DFT results

| crystal | symmetry | system | theory | remark | result | experimental value |
|---|---|---|---|---|---|---|
| zinc-blende GaBi | - | - | SevenNet-0 (machine-learned potential) | without LO-TO splitting | highest Γ-point phonon frequency 152 cm-1 | - |
| Zr2Ti2NbN5 | Immm | +3% biaxial strain in the (100) plane | GGA-PBEsol | - | average volume per atom 11 A^3/atom | - |
| hexagonal BaTiO₃ | - | -3% biaxial strain in (0001), no Poisson relaxation | GGA-PBE | - | mean in-plane stress (negative in compression) -11.73 GPa | - |
| MoReS₃Te | P3m1 | - | LDA | - | near-Fermi-level density of states (DOS, window half-width ≈ 0.2 eV) 0.504 states/eV per atom | - |
| PdMoTe₄ | P3̄m1 | - | rev-vdW-DF2 | - | E_f -0.1 eV atom⁻¹ | - |
| GaAlAs2 | P3m1 | +1.5% biaxial strain in the (0001) plane | HSE06@PBE | - | calculated energy band gap 1.3 eV | - |
| NaBiS₂ | R3̄m | -0.5% equibiaxial strain in (0001) | PBE+D3(BJ) | - | average volume per atom 23 A^3/atom | - |
| AgTe₃ | Im3̄m | - | revPBE+D3(BJ) | doubtful | near-Fermi-level density of states (DOS, window half-width ≈ 0.2 eV) 0.413 states/eV per atom; avg. Fermi velocity vF 8.104 10⁵ m/s | - |
| LiCo₆P₄ | P6̄m2 | -2% equibiaxial strain in (112̄0) | GGA-PBE | - | average volume per atom 11 A^3/atom | - |
| WSiC2 | R3m | - | optB88-vdW | - | E_f 0.2 eV atom⁻¹ | - |
| Ta4SSe7 | P3m1 | - | LDA | doubtful | near-Fermi-level density of states (DOS, window half-width ≈ 0.4 eV) 0.639 states/eV per atom | - |
| WC-type MoN | P6̄m2 | - | PET-OMAD-S (machine-learned potential) | - | average volume per atom 10 A^3/atom | MoN (P63mc): volume = 10.01 Å³/atom (diffraction) |
| wurtzite HgTe | P63mc | - | PET-MAD-S 1.6 (machine-learned potential) | without LO-TO splitting | highest Γ-point phonon frequency 140 cm-1 | HgTe (zinc blende, F-43m): highest zone-centre phonon = 116 cm⁻¹ (film, 1.5 K, resonant Raman scattering) |
| ordered W₀.₅Mo₀.₅N | P3̄m1 | - | GGA-PBE | doubtful: the cells may differ in a second way, such as a distortion that only some of them made, so their differences needn't come from the stated change | average volume per atom 10 A^3/atom | - |
| ordered Na₀.₅Li₀.₅CuSe | P4mm | +3% uniaxial deformation along [001], cell otherwise fixed | PW91 | - | strain-induced change in total energy 1.106 meV/atom; uniaxial stress (tension positive) 0.743 GPa | - |
| ferroelectric LiNbO₃ | - | -3% equibiaxial strain in (0001) | HSE06@PBE | - | calculated energy band gap 5.5 eV | unstrained LiNbO3 (R3c): optical gap = 3.78 eV (single crystal, indirect, non-reduced crystal, optical absorption) |
| WMoS4 | - | sheet, +1.5% biaxial strain in its plane | Stillinger-Weber (force field) | - | strain-induced change in total energy 5.516 meV/atom; average in-plane stress (tensile positive) 2.015 N/m | - |
| PtNi₇Ge₂Si₆ | Pm | +2.4% equibiaxial strain in (010) | RPBE | - | near-Fermi-level density of states (DOS, window half-width ≈ 0.4 eV) 0.316 states/eV per atom | - |
| ordered Mo₀.₅W₀.₅Se₁.₇₅Te₀.₂₅ | P3m1 | - | LDA | - | calculated energy band gap 0.5 eV | - |
| LaFe₂BiO₆ | R32 | - | GGA-PBEsol | - | near-Fermi-level density of states (DOS, window half-width ≈ 0.2 eV) 0.553 states/eV per atom; spin polarization near the Fermi level -64.91 %; largest single-site spin moment (m_max) 2.659 μ_B | - |
| CoNiAl₂ | P4/mmm | - | MEAM (force field) | doubtful: it relaxed to a cell whose proportions differ from the given one's by over 8%; without LO-TO splitting | highest Γ-point phonon frequency 437 cm-1 | - |
| Hf₅CN₄ | R3̄m | -2.4% biaxial strain in (0001), no Poisson relaxation | GGA-PBEsol | - | near-Fermi-level density of states (DOS, window half-width ≈ 0.2 eV) 0.258 states/eV per atom; strain-induced change in total energy 28.54 meV/atom; mean in-plane stress (negative in compression) -17.34 GPa | - |
| K₃Sb | P6₃/mmc | - | revPBE | - | softest optical mode frequency at q = 0 (negative if unstable) 36.06 cm-1 | - |
| ordered Mg₀.₈₇₅Zn₀.₁₂₅Se | Cmmm | - | MACE-MPA-0 (machine-learned potential) | without LO-TO splitting | highest Γ-point phonon frequency 299 cm-1 | - |
| CuMnSb | I4̄m2 | uniaxial strain ε = -4.5% along [100] | revTPSS | - | near-Fermi-level density of states (DOS, window half-width ≈ 0.4 eV) 0.363 states/eV per atom; largest single-site spin moment (m_max) 3.875 μ_B | unstrained CuMnSb (cubic, F-43m): ordered moment = 3.9 μB (for Mn, 4.2 K) |
| Pb₂TiNbO₆ | P4/mmm | -2.25% equibiaxial strain in (001) | GGA-PBE | - | average volume per atom 13 A^3/atom | - |
| AuInSeTe | P3m1 | - | HSE06 | - | calculated energy band gap 0.0 eV | - |
| CuInCl₄ | P2/m | - | PBE+D3(BJ) | - | electron band mass 0.56 m_0 | - |
| RuCoNi | Cm | +2.4% equibiaxial strain in (100) | revTPSS | - | net spin moment 0.7 μB/atom | - |
| GdRh₄C | P6/mmm | - | PBE+U | - | largest single-site spin moment (m_max) 6.920 μ_B | - |
| vacancy-ordered double perovskite Cs₂PbCl₆ | - | uniaxial strain ε = +2.25% along [111] | MACE-MPA-0 (machine-learned potential) | - | average volume per atom 37 A^3/atom | unstrained Cs2PbCl6 (Fm-3m): volume = 31.57 Å³/atom (diffraction) |
| Sn₂PtS₂Se₄ | P3m1 | - | rev-vdW-DF2 | - | average volume per atom 23 A^3/atom | - |